According to r²SCAN, Na3Ti14N18 (C2/m, No. 12) has a density of 4.74 g/cm³, an energy above competing phases of 69 meV/atom, a cohesive energy of 6.04 eV/atom and a states at Fermi level of 0.28 per eV per atom.

According to r²SCAN, Ta3Co2Si (Fd-3m, No. 227) has a bulk modulus of 225 GPa.

At the r²SCAN level, MgTa2O6 (P-31m, No. 162) shows a volume of 11.6 Å³/atom. In the lab, MgTa2O6 (P42/mnm) shows a volume of 11.38 Å³/atom (diffraction).

At the r²SCANh level, Ba12MoSn4P11 (P1, No. 1) shows a calculated least direct gap of 0.93 eV, a density of 4.74 g/cm³ and an energy above competing phases of 152 meV/atom.

According to optB86b-vdW, K2VSbSe2S3 (P21/m, No. 11) has a net magnetic moment of 0.00 μB/atom.

At the r²SCAN level, Al8VMo3N16H8 (P63/mmc, No. 194) shows a bulk modulus of 81 GPa.

At the r²SCAN level, Ti3TaO3N (Amm2, No. 38) shows a volume of 10.5 Å³/atom.

At the r²SCAN level, TiTaNbC3 (Imm2, No. 44) shows a density of 9.12 g/cm³, an energy above competing phases of 1 meV/atom, a cohesive energy of 7.78 eV/atom and a states at Fermi level of 0.31 per eV per atom.

At the r²SCAN+rVV10 level, CoNiZnGa5 (Pmn21) shows a bulk modulus of 109 GPa.

At the r²SCAN+rVV10 level, Rb3NbTeS3 (F-43m) shows a formation energy of -1.29 eV/atom.

At the HSE06 level, InTa4Te8 (R3m, No. 160) shows a calculated least direct gap of 0.76 eV.

At the r²SCAN level, Mn5FeGe3 (P63/mcm, No. 193) (remark: the magnetic order is undecided) shows a net magnetic moment of 0.00 μB/atom.

At the r²SCAN+rVV10 level, Na2AgSb (Cmcm, No. 63) shows a formation energy of -0.42 eV/atom.

According to r²SCAN+rVV10, CsTi6SnBi3 (C2/m) (no spin) has a volume of 24.0 Å³/atom.

At the r²SCAN level, Zr8In (I4/mmm, No. 139) (face: (0 0 1)) shows a mean surface energy of the equilibrium shape of 1.62 J/m², a share of the equilibrium shape on its main form of face of 39 %, a flatness of the equilibrium shape of 1, an elongation of the equilibrium shape of 1.02, a sphericity of the equilibrium shape of 0.95 and a formation energy of a 5 nm particle of 0.199 eV per atom.

According to r²SCAN+rVV10, CsRbBa3PtHfTa2O13 (Cmcm, No. 63) has a net magnetic moment of 0.00 μB/atom.

At the r²SCAN level, AgNiVO4 (P4122) (remark: the magnetic order is undecided) shows a net magnetic moment of 0.29 μB/atom.

According to r²SCAN, ordered TiCuGe0.5Si0.5 (0 0 1) (P4/nmm, No. 129) has a surface energy of 1.64 J/m2.

At the r²SCAN level, RhCuAl2 (Cmme) shows a density of 6.95 g/cm³, an energy above competing phases of -39 meV/atom, a cohesive energy of 4.88 eV/atom and a states at Fermi level of 0.08 per eV per atom.

At the r²SCAN level, Li4Sr4Ga3AlN8 (Pm) shows a net magnetic moment of 0.00 μB/atom.

According to the study of adsorption in HSE06+D4 (starting from r²SCAN's structures), Sm2YAu3Sb4 (1 1 0) (I-42d, No. 122) has an adsorption energy of CO by HSE06+D4 of -0.82 eV.

At the HSE06 level, Ca2LaTaO6 (Pc, No. 7) shows a calculated band gap of 5.80 eV.

According to r²SCAN, Lu15IrO24 (R-3, No. 148) has a net magnetic moment of 0.00 μB/atom.

At the r²SCAN+U level, Y11W12SbO48 (Cm, No. 8) shows a formation energy of -2.81 eV/atom.